## Cu2SOH2 [Pmn21, #31]
HSE06 results
calculated band gap: 2.40 eV

## SnZn4SSe4 [R3m, #160]
HSE12s results
calculated band gap: 0.80 eV

## Ba2OTe [P4/nmm, #129], lattice parameters set to Sr2OTe values
r2SCAN-L results
calculated band gap: 1.67 eV
measured: unstrained Ba2OTe (P4/nmm): optical gap 3.0 eV (approximate value)

## BaCoIrAs2 [F222, #22]
HSE06 results
calculated band gap: 0.00 eV

## Zn2SnGeN4 [I-4, #82], +1% [001] uniaxial strain
PBEsol+D3(BJ) results
calculated band gap: 0.93 eV

## BiAlO2S [P4mm, #99]
r2SCAN+D3(BJ) results
calculated band gap: 2.54 eV

## SrZn2GeSi [Fmm2, #42]
r2SCAN results
calculated band gap: 0.00 eV

## KNaCu2Se2 [P-3m1, #164], under biaxial strain of -2% in the (0001) plane
r2SCANh results
calculated band gap: 1.22 eV

## HfRuNiSi2 [I-4m2, #119]
HSE12 results
calculated band gap: 0.00 eV

## ZrIr2Ga [I4/mmm, #139], lattice parameters set to TiIr2Ga values
HSE12s results
calculated band gap: 0.00 eV

## Zn2GeTe4 [I-4, #82]
r2SCAN results
calculated band gap: 0.67 eV

## CdIn2SiAs4 [I-42m, #121]
HSE06 results
calculated band gap: 0.89 eV

## InGa3PSb3 [Pmm2, #25]
PBEsol results
calculated band gap: 0.00 eV

## Sn3MgSe2Te2 [R3m, #160], lattice parameters set to Pb3MgSe2Te2 values
HSE06 results
calculated band gap: 0.35 eV

## Rb4H3I [Pm-3m, #221]
DD-PBE0 results
calculated band gap: 5.19 eV

## PdMg5 [P-62m, #189]
HSE03 results
calculated band gap: 0.00 eV

## Y2O3 [Pbcn], at 10 GPa
HSE06 results
calculated band gap: 6.07 eV
measured: Y2O3 (bixbyite, Ia-3) at ambient pressure: band gap 5.5 eV

## molybdenum diphosphide [C2/m, #12], +3% equibiaxial strain in (001), other strain components zero
HSE06 results
calculated band gap: 0.00 eV
measured: unstrained MoP2 (orthorhombic Cmc21): band gap 0 eV (metallic, no gap)

## Mo2Ru3Ni [P-6m2, #187]
HSE06 results
calculated band gap: 0.00 eV

## PbSi7C2Ge6 [Imm2, #44]
PBEsol results
calculated band gap: 0.00 eV

## GaAl3AsSb3 [P3m1, #156], +2.4% [0001] uniaxial strain
HSE06 results
calculated band gap: 0.26 eV

## PbCd5Se6 [C2/m, #12], lattice parameters set to PbSn5Se6 values
HSE06 results
remark: doubtful: a control may not isolate what it is meant to, or may not be quite as described
calculated band gap: 1.30 eV

## TaW2CN2 [Amm2, #38]
HSE06 results
calculated band gap: 0.00 eV

## Sm3CoSn [Pm-3m, #221], lattice parameters set to La3CoSn values
PBEsol+DMFT results
remark: 4f levels left out
calculated band gap: 0.00 eV

## B3As2Sb [Imm2, #44], under biaxial strain of -2.4% in the (010) plane
HSE06 results
calculated band gap: 1.08 eV

## Li2CdGeSe2Te2 [C2, #5]
B3PW91 results
calculated band gap: 2.26 eV

## Mg2Hg5S7 [R3m, #160], [0001], [1-100] shear strain component = +3%
PBEsol results
remark: doubtful: the gap is so narrow that the bands may be crossed or inverted
calculated band gap: 0.06 eV

## HfSnS2Se2 [Cm, #8], -4.5% [001] uniaxial strain
HSE06+D3(BJ) results
remark: doubtful
calculated band gap: 0.60 eV

## Cd3HgZn2Te6 [P3m1, #156]
MVS results
calculated band gap: 1.84 eV

## Li2AlIrO4 [P2/m, #10], under biaxial strain of -2% in the (100) plane
DSH results
calculated band gap: 4.76 eV

## MgY2SiO6 [R-3]
r2SCAN+rVV10 results
calculated band gap: 5.80 eV

## Pt5Au [P4/mmm, #123], pressurized to 10 GPa
r2SCAN results
calculated band gap: 0.00 eV